Calculated properties

crystal  symmetry  case  method  remark  result  measured
monoclinic Ga₆InP₄Sb₃  Cm  +1.5% uniaxial strain along [010], other dimensions held  r2SCANh  -  calculated energy gap 0.82 eV  -
tetragonal ordered BaZn₃.₅Cd₀.₅  P4̄m2  -  PET-OMat-S (machine-learned potential)  doubtful: it relaxed to a cell whose proportions differ from the given one's by over 8%  average volume per atom 23.6 A^3/atom  -
tetragonal intermetallic Zr₄AgIn₃  P4/mmm  -  optPBE-vdW  -  average volume per atom 21.8 A^3/atom  -
orthorhombic GePtSiTi₂  Pmc2₁  -  PBEsol  -  average volume per atom 15.0 A^3/atom  -
tetragonal Ag₄AuCuNb₂Te₈  I4̄m2  at 3 GPa  MACE-MPA-0+D3(BJ) (machine-learned potential)  -  average volume per atom 26.9 A^3/atom  -
trigonal CdO₆Si₂Zn  P3m1  -  B3LYP  -  optical absorption threshold at 10 per micron 4.557 eV; reflectivity R(λ = 589 nm) 11.33 %; real refractive index (589 nm) 2.014; 589 nm extinction coefficient 0.041; real refractive index (193 nm) 1.966; 193 nm extinction coefficient 0.435  -
monoclinic intermetallic Au₄Ag₂Sn₃  C2/m  -  HSEsol+SOC  -  density of states within about 0.2 eV of the Fermi energy 0.243 states/eV per atom  -
LaNi2AsN  Cmcm  +4.5% shear strain between [001] and [010]  r2SCAN-L  -  calculated energy gap 0.00 eV  unstrained LaNi2AsN (Cmcm): band gap = 0 eV (metallic, no gap)